Computed values

According to hybrid DFT (HSE06), monoclinic AgGaSeSO8 (C2/m) (C2/m-ordered, unlike-pair fraction 0%) (remark: doubtful: it includes the strain energy of another functional's geometry) has a total energy with respect to the Cm-ordered phase of 1.090 meV per atom.
At the DFT (LDA) level, CSe2 (Cmce) (remark: doubtful: it relaxed to a cell whose proportions differ from the given one's by over 8%) shows a V/N of 24.5 Å3/atom.
At the MACE-MPA-0 (machine-learned potential) level, orthorhombic NbIr2Rh (Cmcm) shows a formation enthalpy of -0.55 eV per atom.
According to DFT (PBEsol), Sc6P4SeS (C2) has a V/N of 18.2 Å3/atom.
According to AM05, orthorhombic Mn3FeHg2Al2 (Fmmm) has a net spin moment of 1.34 μ_B/atom.
According to DFT (PBEsol), rhombohedral Rb2InBiBr6 (R3) has a hole eff. mass (directional harmonic avg.) of 0.169 m_e.
At the MACE-MPA-0 (machine-learned potential) level, Pt2CoAl4 (P4/mmm) shows an elastic stiffness coefficient c44 of 69.86 GPa, an isotropic Poisson ratio (VRH) of 0.348, an aggregate compressional wave velocity V_P of 5.071 km/s, a transverse wave speed c_T in a polycrystalline solid of 2.446 km/s and a Debye temperature from elastic wave velocities of 332.2 K.
According to r2SCANh, orthorhombic elemental bromine (Cmce) (under an applied pressure of 4 GPa) has a theoretical lowest direct band-gap energy E_dir of 2.622 eV.
According to optB88-vdW, orthorhombic MgCd3S3Se (Pmmm) (under biaxial strain of +1.5% in the (100) plane) has an electronic density of states near the Fermi level (within about 0.2 eV) of 0.078 states/eV per atom, a strain-induced change in total energy of 3.677 meV per atom and a mean in-plane stress σ_∥ (positive = tensile) of 1.826 GPa.
According to rev-vdW-DF2, tetragonal Ti5Ni3 (P4/mmm) has an electronic density of states near the Fermi level (within about 0.2 eV) of 1.124 states/eV per atom.
At the DFT (PBEsol) level, monoclinic CaCrMoO6 (Cm) shows a cell length a of 10.42 Å, a cell length b of 3.787 Å, a c lattice constant of 6.970 Å, a theoretical density of 3.535 g/cm3, a mean nearest-neighbour distance of 1.817 Å and an interaxial angle β in the conventional cell of 104.0 deg.
According to DFT (r2SCAN), cubic PmPo (Fm-3m) has a V/N of 33.8 Å3/atom. Experiment gives it a volume of 32.16 Å³/atom (diffraction).
According to DFT (r2SCAN), tetragonal distrontium stannate (P4_2/ncm) (under biaxial strain of +2.4% in the (001) plane) has a strain-induced change in total energy of 8.959 meV per atom and a mean in-plane stress σ_∥ (positive = tensile) of 4.026 GPa.
According to r2SCAN+D3(BJ), tetragonal In3GaAs4 (I4/mmm) has a theoretical E_gap of 0.00 eV. As measured, In0.75Ga0.25As (alloy, F-43m) has a band gap of 0.57 eV (12 K, band-to-band photoluminescence peak).
At the MACE-MPA-0 (machine-learned potential) level, hexagonal NpPd3 (P6_3/mmc) shows a lowest zone-center optical phonon frequency (negative if imaginary) of 48.83 cm-1.
According to HSEsol, trigonal Cr6SnSi (P-3) has a theoretical E_gap of 0.00 eV.